First-principles data

| Formula | Symmetry | System | experiment | Theory | Result |
|---|---|---|---|---|---|
| Gd2S3-type Sc2O3 | - | - | Sc2O3 (Ia-3): volume 11.92 Å³/atom (diffraction) | HSE06 | volume per atom 10 A^3/atom |
| tantalum tin platinum sulfide (TaSn2PtS8) | #10 | -0.5% biaxial strain in the (001) plane | - | r²SCAN+rVV10 | unit-cell parameter a 6.170 Å; lattice parameter b 3.568 Å; unit-cell edge length c 11.65 Å; ρ_calc 5.632 g cm⁻³; mean nearest-neighbor separation 2.491 Å; minimum distance from Sn to its nearest neighbors 2.541 Å |
| Lu3Se2S | #71 | on the lattice of Sc3Se2S | - | r2SCAN | density of states N(E) averaged over approximately EF ± 0.2 eV 0.381 states/eV per atom |
| nickel silicide (NiSi) | #15 | - | - | PBEsol | density of states N(E) averaged over approximately EF ± 0.4 eV 0.377 states/eV per atom; total energy with respect to the Pmmn-ordered phase 130.5 meV per atom |
| LiAs3O8 | #12 | -3% biaxial strain in the (001) plane | - | r2SCAN | volume per atom 11 A^3/atom |
| Al6PSb5 | Pmmm | at 4.5 GPa | - | r2SCAN | unit-cell parameter a 3.150 Å; lattice parameter b 7.040 Å; unit-cell edge length c 10.64 Å; ρ_calc 5.641 g cm⁻³; mean nearest-neighbor separation 2.822 Å; minimum distance from P to its nearest neighbors 2.578 Å |
| Cd5ZnSTe5 | #25 | - | - | HSE06 | formation enthalpy -0.6 eV atom⁻¹ |
| alpha2-Ti3Al | - | +1.8% shear strain between [1-100] and [0001] | - | r²SCAN+rVV10 | strain energy per atom 1.154 meV per atom; shear stress 1.244 GPa |